DFT results

r2SCAN gives Cs₂LiYI₆ in No. 225 a mean atomic volume of 43 Å3/atom.

BLYP gives HfZr₂N in No. 65 a mean atomic volume of 19 Å3/atom.

LDA predicts that GaSF in No. 156 (at 0.5 GPa) has a mean atomic volume of 18 Å3/atom.

rev-vdW-DF2 gives alpha-CO in P213 (at 0.5 GPa) a mean atomic volume of 19 Å3/atom.

PET-MAD-S 1.6+D3(BJ) (machine-learned potential) predicts that RuIn₃ in No. 136 has a mean atomic volume of 22 Å3/atom.

HSE03+SOC predicts that NiO₂F in No. 20 has a mean atomic volume of 10 Å3/atom.

HSE06 predicts that PdAuCu3In in P3m1 has a mean atomic volume of 15 Å3/atom.

PET-OMAD-S (machine-learned potential) predicts that PdSn4 in Ccce (+1% biaxial strain in the (001) plane) has a mean atomic volume of 24 Å3/atom. In the lab, unstrained PdSn4 (Ccce) shows a volume of 23.55 Å³/atom (diffraction).

EAM (force field) predicts that TiNi₅Cu₁₀ in No. 65 has a mean atomic volume of 12 Å3/atom.

PET-MAD-S 1.6 (machine-learned potential) gives L12-ordered Au₃Cu (+1% biaxial strain in the (111) plane) a mean atomic volume of 16 Å3/atom. As measured, unstrained Au3Cu (Pm-3m) has a volume of 15.58 Å³/atom (diffraction).

SG4 predicts that Ta4Mo in R-3m has a mean atomic volume of 17 Å3/atom.

BEEF-vdW gives VRhAuZn in No. 119 a mean atomic volume of 15 Å3/atom.